crystal & space group & case & method & remark & highest phonon wavenumber at q = 0 (without LO–TO splitting) [cm⁻¹] & experiment \\
\hline
cadmium metastannate & P2$_1$/m & -2.25% uniaxial strain along [010], other dimensions held & r2SCAN+D3(BJ) & without LO-TO splitting & 704 & - \\
aluminum antimonide & F$\bar{4}$3m & at 1 GPa & GGA-PBEsol & without LO-TO splitting & 318 & AlSb (F-43m) at ambient pressure: highest zone-centre phonon 319 cm⁻¹ (infrared reststrahlen reflectivity) \\
Ti2Pt & I4/mmm & - & BEEF-vdW & without LO-TO splitting & 316 & - \\
MoNi & P4/mmm & on the lattice of MoIr & HSE06 hybrid DFT & doubtful: the cells may be in different spin or electronic states, so their differences needn't come from the stated change; without LO-TO splitting & 214 & - \\
SrCoSi & P4/nmm & - & MACE-MPA-0 (machine-learned potential) & without LO-TO splitting & 281 & - \\
MoTaAlC & P6$_3$mc & - & PET-OMat-S (machine-learned potential) & without LO-TO splitting & 633 & - \\
NaSnGaF6 & P3 & on the lattice of InSnGaF6 & r2SCAN+rVV10 & without LO-TO splitting & 533 & - \\
rhombohedral LaAlO3 & R-3c & +1.2% uniaxial strain along [1-100] & GGA-PBEsol & without LO-TO splitting & 744 & - \\